Simulation summary

rVV10 run on W3SSe5 (space group P3m1) finished: density of electronic states g(E) within roughly 0.2 eV on either side of the Fermi level = 0.419 states/eV per atom, G_Hill = 26.31 GPa, Young's modulus (Voigt–Reuss–Hill average) = 66.71 GPa, elastic tensor component C11 = 142.9 GPa, elastic tensor component C12 = 3.53 GPa, elastic tensor component C13 = 30.40 GPa
rVV10 run on ZrS3 (space group P2_1/m, No. 11), +2% uniaxial strain along [100], other dimensions held finished: lowest q = 0 optical phonon frequency ν_opt (minus sign if imaginary) = 74.55 cm-1
HISS run on La2NiZn (space group Amm2, No. 38), +3% biaxial strain in the (001) plane (remark: without LO-TO splitting) finished: highest Γ-point phonon frequency = 164 cm-1
HSE06 run on PdIrGe (space group P4/nmm, No. 129) finished: theoretical VBM–CBM gap = 0.00 eV
HSE06 run on RuSi (space group F-43m, No. 216) (remark: doubtful: it includes the strain energy of another functional's geometry) finished: energy relative to the CsCl-type phase = 1057 meV per atom
LDA run on W2Ru3Pt3 (space group P-6m2, No. 187) finished: density of electronic states g(E) within roughly 0.2 eV on either side of the Fermi level = 0.637 states/eV per atom
r²SCAN+rVV10 run on Sb2S2Te (space group R3m) finished: electron band mass = 0.57 m0
PBEsol run on CaCuAgIn (space group F-43m, No. 216) finished: theoretical VBM–CBM gap = 0.00 eV
PBEsol run on CaMg2Cu3 (space group P4/mmm) finished: lowest q = 0 optical phonon frequency ν_opt (minus sign if imaginary) = 91.21 cm-1
LDA run on AlGaPSb (space group Cc, No. 9) (remark: doubtful: it includes the strain energy of another functional's geometry) finished: ΔH_mix relative to Al2PSb (I-42d) and Ga2PSb (I-42d) = 3.986 meV per atom
HSEsol run on VRh3 (space group P6_3/mmc, No. 194) finished: theoretical VBM–CBM gap = 0.00 eV
r2SCAN run on Mg6S5 (space group C2/m) finished: lowest q = 0 optical phonon frequency ν_opt (minus sign if imaginary) = 109.7 cm-1, direction-averaged lattice contribution to the thermal conductivity at 300 K = 4.279 W/m-K, average lattice thermal conductivity of the isotopically pure crystal at 300 K = 4.315 W/m-K
PET-OMat-S (machine-learned potential) run on SrAg2GaGe (space group Imm2, No. 44) finished: bulk modulus B0 = 53 GPa
HSE06+BSE run on MgZnO2 (space group P-3m1), -0.5% uniaxial strain along [0001] finished: refractive index at λ = 589 nm from the Bethe–Salpeter equation = 1.955
HSE06 run on Sr4ZrPb3O12 (space group P-1), +1.6% biaxial strain in the (010) plane, other dimensions held finished: theoretical min. direct gap = 2.070 eV
PBEsol run on V2CAl (space group R-3m, No. 166), on the lattice of V2CSn finished: resistivity–mean free path product in the basal plane = 10.63 10⁻¹⁶ Ω m², (ρλ)_c = 10.07 10⁻¹⁶ Ω m²
r2SCAN run on La2Ni2GeAs (space group P-6m2, No. 187) finished: density of electronic states g(E) within roughly 0.2 eV on either side of the Fermi level = 0.596 states/eV per atom, Drude ħω_p (rms average over x, y and z) = 2.869 eV, bare in-plane plasma frequency ωp,ab = 3.472 eV, c-axis unscreened plasma energy = 0.763 eV, ρ0λ averaged over transport directions = 25.38 10⁻¹⁶ Ω m², resistivity–mean free path product in the basal plane = 17.92 10⁻¹⁶ Ω m²
r²SCAN+rVV10 run on MnAu5 (space group Cmmm) finished: density of electronic states g(E) within roughly 0.2 eV on either side of the Fermi level = 0.334 states/eV per atom, near-EF spin polarization = -18.44 %, largest single-site spin moment (m_max) = 4.425 Bohr magnetons
EV93 run on K2Bi2O5 (space group P1) finished: orientationally averaged electronic relative permittivity εr,∞ = 3.628, long-wavelength refractive index n∞ averaged over polarisation directions = 1.905
r2SCAN run on Ta2CrFe (space group P4/mmm, No. 123) finished: magnetic moment per atom = 0.24 μB per atom
HSE06 run on B7P2Bi3Sb2 (space group R3m, No. 160), at 5 GPa finished: theoretical min. direct gap = 0.942 eV
r2SCAN run on ScIn2N3 (space group P-3m1, No. 164), -1.5% biaxial strain in the (0001) plane finished: (0001) out-of-plane strain = 0.790 %
PBEsol run on Na5AuO2Te (space group P4/mmm, No. 123) finished: E_form = -1.05 eV per atom
PBEsol run on MgAg2SiS4 (space group P-42m) (remark: without LO-TO splitting) finished: highest Γ-point phonon frequency = 490 cm-1
r2SCAN run on SrSn2TeS2 (space group C2) finished: V/N = 28.6 Å^3/atom
PET-OMat-S+D3(BJ) (machine-learned potential) run on Zr2Sn3S4Se6 (space group P3m1, No. 156) (remark: without LO-TO splitting) finished: highest Γ-point phonon frequency = 326 cm-1
PBEsol run on LaRhP (space group I4_1md, No. 109), -1.6% uniaxial strain along [110] (remark: without LO-TO splitting) finished: highest Γ-point phonon frequency = 337 cm-1
HSE06 run on wurtzite GaN (space group P6_3mc, No. 186) finished: theoretical VBM–CBM gap = 3.21 eV [experimental value: band gap = 3.4 eV (wurtzite, at Γ)]
r2SCAN run on Ag6Si (space group C2/m, No. 12) finished: theoretical VBM–CBM gap = 0.00 eV
r2SCAN run on Mg2Se3S (space group Pm, No. 6) finished: largest normal-mode wavenumber at the simulation cell's Brillouin-zone center = 381.3 cm-1
PBEsol run on cubic double perovskite Ba2MgWO6 finished: V/N = 13.2 Å^3/atom [experimental value: volume = 13.35 Å³/atom (diffraction)]
r2SCAN run on Sn3As2S6 (space group P-3) finished: directional harmonic mean hole mass ⟨1/mh*⟩⁻¹ = 0.234 m0, G_Hill = 12.64 GPa, Young's modulus (Voigt–Reuss–Hill average) = 33.63 GPa, elastic tensor component C11 = 47.34 GPa, elastic tensor component C12 = 27.09 GPa, elastic tensor component C13 = 23.91 GPa